Simulation summary

At the r²SCAN+U+rVV10 level, monoclinic nickel(II) tungstate (P21/c, no. 14) shows a ΔEf of -1.9 eV per atom. Measurements on NiWO4 (P2/c) find a formation enthalpy of -1130 kJ/mol (298 K, Kubaschewski's thermochemical tables).
At the HSE06 level, CaFe2O4-type strontium yttrium oxide shows a theoretical lowest direct bandgap of 5.31 eV and a theoretical Eg (with SOC) of 5.31 eV. In the lab, it shows a band gap of 6.1 eV (vacuum-ultraviolet reflectance).
According to HSE06, as a correction to r²SCAN+rVV10, tetragonal Sn6Y3N11 (100) (P4bm, no. 100) (remark: a learned potential puts a cut that couldn't be used 0.30 J/m² lower; the crystal distorts in a learned potential) has an ionisation energy (IE) of the most stable crystal face calculated with HSE06 of 5.48 eV and an EA (HSE06) of 3.47 eV.
According to HSE06, orthorhombic lanthanum yttrium oxide (Ibca, no. 73) has a min[E_CB2(k) − E_CB1(k)] for k near the CBM (HSE06, up to 5 eV) of 0.36 eV.
At the r2SCAN level, rhombohedral Pd6Ca2Sb (20-25) (R-3m, no. 166) shows a specific surface energy of 1.2 J/m2.
According to r²SCAN+rVV10, trigonal BiMg3Sb (P3m1, no. 156) has a cell volume per atom of 27 Å³/atom.
According to HSE06, Li2TeO4 (P4122) has a theoretical Eg of 4.6 eV.
At the r2SCAN level, hexagonal Mg5Pr (P6/mmm, no. 191) shows a ΔEf of -0.1 eV per atom.
According to HSEsol, tetragonal Sn2ZnMgAs4 (I-4, no. 82) has a theoretical lowest direct bandgap of 0.95 eV, a density of 5.03 g/cm³ and a signed distance to the hull of all other phases (positive above) of 7 meV/atom.
At the HSE06 level, huntite-type neodymium gallium borate shows a cell volume per atom of 10 Å³/atom. As measured, NdGa3(BO3)4 (R32) has a volume of 9.77 Å³/atom (diffraction).
According to HSE06, LiN3 (C2/m) has a theoretical Eg of 5.0 eV.
According to r²SCAN+rVV10, NaH2AsO4·H2O (P21/m) has a shear modulus G of 17 GPa and an elastic modulus (E) of 44 GPa.
According to RPBE, the (121) surface of Pr3Cu4Sn4 (Immm) (slab: large) has a DFT-RPBE adsorption energy E_ads of H of -0.325 eV.
According to r²SCAN+rVV10, hexagonal bismuth(III) phosphate (P3121, no. 152) has a ΔEf of -2.1 eV per atom. Experiment gives BiPO4 (monoclinic, P21/c) a formation enthalpy of -1173 kJ/mol.
At the r2SCAN level, tetragonal Ga2CoMn (P4/mmm, no. 123) shows a ΔEf of -0.2 eV per atom.
At the r2SCAN level, Na2CdS2 (Ibam) shows a r2SCAN high-frequency relative permittivity of 4.14.